DFT-LDA predicts that rutile GeO2 [P42/mnm] (remark: without LO-TO splitting) has a highest zone-center phonon frequency of 838 cm⁻¹. As measured, it has a highest zone-centre phonon of 873 cm⁻¹ (rutile-type, 300 K, micro-Raman spectroscopy).
DFT (PBE) gives a freestanding sheet of indium monoselenide (in-plane ε_xx = ε_yy = +2%) (remark: without LO-TO splitting) a highest zone-center phonon frequency of 208 cm⁻¹.
GFN1-xTB (tight binding) gives SnGe3 [P-3m1] (+4.5% biaxial strain in the (0001) plane) (remark: without LO-TO splitting) a highest zone-center phonon frequency of 238 cm⁻¹.
PET-OMAD-S (machine-learned potential) predicts that Pd2GeSi [Pmc21] (remark: without LO-TO splitting) has a highest zone-center phonon frequency of 344 cm⁻¹.
PET-OMat-S (machine-learned potential) predicts that tetragonal Sc₂Y₂AlN₅ [#107] (remark: without LO-TO splitting) has a highest zone-center phonon frequency of 775 cm⁻¹.
DFT (PBEsol) gives cubic ordered Al₀.₇₅Ga₀.₂₅As [#215] (-2.25% biaxial strain in (111), no Poisson relaxation) (remark: without LO-TO splitting) a highest zone-center phonon frequency of 392 cm⁻¹.
PET-OMAD-S (machine-learned potential) gives Al4P3As [Amm2] (remark: without LO-TO splitting) a highest zone-center phonon frequency of 423 cm⁻¹.
PBE+D3(BJ) predicts that 1T-platinum diselenide (-3% biaxial strain in (0001), no Poisson relaxation) (remark: without LO-TO splitting) has a highest zone-center phonon frequency of 227 cm⁻¹.
MACE-MPA-0 (machine-learned potential) predicts that orthorhombic zirconium germanate [#65] (remark: without LO-TO splitting) has a highest zone-center phonon frequency of 742 cm⁻¹. Measurements on ZrGeO4 (I41/a) find a highest zone-centre phonon of 802 cm⁻¹ (powder, Raman spectroscopy).
r2SCAN meta-GGA predicts that CsCl-type ruthenium monosilicide (+3% biaxial strain in (110), no Poisson relaxation) (remark: without LO-TO splitting) has a highest zone-center phonon frequency of 219 cm⁻¹.
DFT (PBE) predicts that CuAu-I ordered InGaAs2 [P-4m2] (remark: without LO-TO splitting) has a highest zone-center phonon frequency of 226 cm⁻¹.
r2SCAN meta-GGA predicts that SrPd2As2 [I4/mmm] (at 2 GPa) (remark: without LO-TO splitting) has a highest zone-center phonon frequency of 214 cm⁻¹.